Simulation summary

Q: What does DFT-PBE give for a 2D sheet of Sc$_{4}$COCl$_{4}$ (under an in-plane biaxial strain of +0.75%)?
A: The average DOS within approximately ±0.2 eV of the Fermi level is 0.310 states/eV per atom.

Q: What does revTPSS give for Rh$_{6}$CoMn (space group P4/mmm) (same cell size and shape as MnCoPt$_{6}$)?
A: The average DOS within approximately ±0.2 eV of the Fermi level is 1.377 states/eV per atom, the spin polarization near the Fermi level is 15.33 % and the largest atomic spin magnetic moment is 3.738 Bohr magnetons.

Q: What does DFT-PBE give for AgCd (space group P4/mmm)?
A: The average DOS within approximately ±0.2 eV of the Fermi level is 0.246 states/eV per atom, the mean carrier speed at the Fermi energy is 14.68 10⁵ m/s, the G$_{Hill}$ is 14.39 GPa, the polycrystalline Young's modulus (Hill) is 40.54 GPa, the c$_{11}$ is 90.96 GPa and the c$_{12}$ is 57.21 GPa.

Q: What does AM05 give for ordered W$_{0.5}$Mo$_{0.5}$Ru$_{3}$ (space group P$\bar{6}$m2) (same cell size and shape as WMoCo$_{6}$)?
A: The average DOS within approximately ±0.2 eV of the Fermi level is 0.770 states/eV per atom.

Q: What does DFT-PBEsol give for hexagonal close-packed nickel?
A: The average DOS within approximately ±0.2 eV of the Fermi level is 1.996 states/eV per atom, the spin polarization near the Fermi level is -82.61 %, the G$_{Hill}$ is 88.83 GPa, the polycrystalline Young's modulus (Hill) is 235.7 GPa, the largest atomic spin magnetic moment is 0.599 Bohr magnetons and the energy relative to the face-centred cubic (fcc) structure is 26.43 meV per atom.
Experimentally, Ni (Fm-3m) has a shear modulus of 77 GPa and a Young's modulus of 207 GPa. Experimentally, Ni (fcc, Fm-3m) has an ordered moment of 0.6 μB (for Ni, 0 K, neutron diffraction).

Task: estimate the DFT-r2SCAN result for TlAuCs$_{2}$I$_{6}$ (space group P4/mmm).
Answer: average DOS within approximately ±0.2 eV of the Fermi level 0.302 states/eV per atom

Task: estimate the DFT-PBE result for Nb$_{2}$FeNaO$_{6}$ (space group P4/mmm) (under an applied pressure of 5 GPa).
Answer: average DOS within approximately ±0.2 eV of the Fermi level 0.580 states/eV per atom, spin polarization near the Fermi level -73.73 % and largest atomic spin magnetic moment 3.244 Bohr magnetons

Task: estimate the DFT-PBEsol result for face-centered cubic elemental lead (under an applied pressure of 1 GPa).
Answer: average DOS within approximately ±0.2 eV of the Fermi level 0.485 states/eV per atom, mean carrier speed at the Fermi energy 14.48 10⁵ m/s, ħω_p (directional average) 9.641 eV and ⟨ρλ⟩ (orientational average) 7.846 10⁻¹⁶ Ω m²
As measured, Pb (Fm-3m) at ambient pressure has a plasma energy of 7.36 eV (from a Drude fit to permittivity).

Task: estimate the DFT-PBE result for CoNi2Si6 (space group P-3m1) (-3% biaxial strain in the (0001) plane).
Answer: average DOS within approximately ±0.2 eV of the Fermi level 0.167 states/eV per atom, E$_{strain}$ 25.87 meV per atom and average of the two in-plane principal stresses (tension taken as positive) -11.65 GPa

Q: What does DFT (LDA) give for CGSe (space group P4/mmm) (+3% strain applied along the [001] axis)?
A: The average DOS within approximately ±0.2 eV of the Fermi level is 0.415 states/eV per atom and the mean carrier speed at the Fermi energy is 7.337 10⁵ m/s.

Q: What does DFT-r2SCAN give for NbSiC$_{2}$ (space group P3m1)?
A: The average DOS within approximately ±0.2 eV of the Fermi level is 0.191 states/eV per atom.

Q: What does DFT-PBE give for La2Co3 (space group Cmce)?
A: The average DOS within approximately ±0.2 eV of the Fermi level is 0.948 states/eV per atom, the spin polarization near the Fermi level is -25.23 % and the largest atomic spin magnetic moment is 0.899 Bohr magnetons.
When it is measured, the ordered moment is 0.35 μB (powder, for Co, neutron diffraction).

Q: What does optB86b-vdW give for MoSnS$_{2}$Se$_{2}$ (space group P3m1)?
A: The average DOS within approximately ±0.2 eV of the Fermi level is 0.256 states/eV per atom.

Task: estimate the DFT-PBE result for CrWN$_{2}$ (space group P3m1).
Answer: average DOS within approximately ±0.2 eV of the Fermi level 0.461 states/eV per atom, spin polarization near the Fermi level 43.08 % and largest atomic spin magnetic moment 1.660 Bohr magnetons

Task: estimate the DFT-PBE result for FeRbPBr (space group Cc) (+3% uniaxial deformation along [001], cell otherwise fixed) (remark: doubtful).
Answer: average DOS within approximately ±0.2 eV of the Fermi level 0.716 states/eV per atom, E$_{strain}$ 5.979 meV per atom and uniaxial stress (+ tensile, − compressive) 2.098 GPa

Task: estimate the DFT-PBE result for ordered In$_{0.8}$Ga$_{0.2}$Sb (space group R3m) (-1% strain applied along the [11$\bar{2}$0] axis) (remark: doubtful: the k-mesh, or the interpolation on it, may be too coarse).
Answer: average DOS within approximately ±0.2 eV of the Fermi level 0.028 states/eV per atom